PtS<sub>2</sub> in P2<sub>1</sub>/c | rev-vdW-DF2 | volume per atom 19.4 Å³/atom [observed: PtS2 (P-3m1): volume 18.26 Å³/atom (diffraction)]
Al<sub>2</sub>Ga<sub>3</sub>Zr<sub>3</sub> in Pmmm | r2SCAN | volume per atom 18.1 Å³/atom
As<sub>2</sub>NbPb<sub>2</sub>Ti in P4mm | TM | volume per atom 20.9 Å³/atom
Mo<sub>2</sub>O<sub>8</sub>Zr in P-3m1, at 3 gigapascals | SCAN+rVV10 | volume per atom 12.9 Å³/atom [observed: Mo2O8Zr (C2/c) at ambient pressure: volume 13.00 Å³/atom (diffraction)]